C6H16ClN in P31c / r2SCAN+D3(BJ) / a-axis lattice constant 8.161 Å / crystal density 1.146 g/cm^3 / average distance from each atom to its closest neighbor 1.126 Å / shortest Cl–neighbor distance in the first coordination shell 2.032 Å / distance from Cl to its farthest first-shell neighbor 2.032 Å; vs experiment: a = 8.254, c = 6.996 Å (120 K, diffraction)